DFT results

* tetragonal Al₂GaN₃ in P4/nmm, -1.2% biaxial strain in the (110) plane: HSE06 theoretical E_g 3.81 eV [lab value: Al2GaN3 (alloy, P63mc): band gap = 4.87 eV (film, optical transmittance and reflectance)]
* tetragonal BaS₃ in P4̄2₁m: PBE0 theoretical E_g 3.17 eV [lab value: BaS3 (P-421m): band gap = 2.6 eV (film, 295 K, optical transmission)]
* SnGe3Si6 in Imm2, -3% biaxial strain in the (100) plane: rev-vdW-DF2 theoretical E_g 0.00 eV
* L12 TiCo3 in Pm-3m, +2.4% biaxial strain in the (110) plane, other dimensions held: MS-B86bl (remark: doubtful) theoretical E_g 0.00 eV
* tetragonal AuRaOF in P4/nmm: HSE12s theoretical E_g 0.77 eV
* orthorhombic PtRb₂Se₂ in Immm, +1.2% biaxial strain in the (100) plane: B3LYP theoretical E_g 2.32 eV
* monoclinic ordered InSe₀.₅S₀.₅ in P2/m: r2SCAN theoretical E_g 1.44 eV
* monoclinic ordered As₂Se₁.₅Te₁.₅ in Cm, -3% biaxial strain in the (100) plane, other dimensions held: GW (G0W0@r2SCAN) theoretical E_g 0.50 eV [lab value: unstrained As2Se1.5Te1.5 (alloy, amorphous): optical gap = 0.94 eV (optical absorption edge)]
* orthorhombic ordered Ga₀.₇₅Al₀.₂₅P₀.₂₅As₀.₇₅ in Pmm2, -1.5% biaxial strain in the (001) plane: MS2 theoretical E_g 1.38 eV
* omega-Zr in P6/mmm: r2SCAN theoretical E_g 0.00 eV [lab value: band gap = 0 eV (ω, a metal, no gap)]
* rhombohedral Zn₂Pb₃Se₅ in R3m: HSE06 theoretical E_g 1.30 eV
* rhombohedral In₄BAs₅ in R3m, on the lattice of Ga4BAs5: PBEsol theoretical E_g 0.00 eV
* monoclinic Al₂InTe₃ in C2/m: HSE06+D3(BJ) theoretical E_g 1.58 eV
* tetragonal InZn₂AgO₄ in I4̄2m, -3% uniaxial strain along [110]: r2SCAN (remark: doubtful: the gap is so narrow that the bands may be crossed or inverted) theoretical E_g 0.04 eV
* triclinic WZr₃O₈ in P1: HSE06 (remark: doubtful) theoretical E_g 0.68 eV
* low cristobalite (SiO₂), -0.5% biaxial strain in the (001) plane: DD-RSH-CAM theoretical E_g 10.84 eV [lab value: unstrained SiO2 (amorphous): band gap = 8.9 eV (approximate)]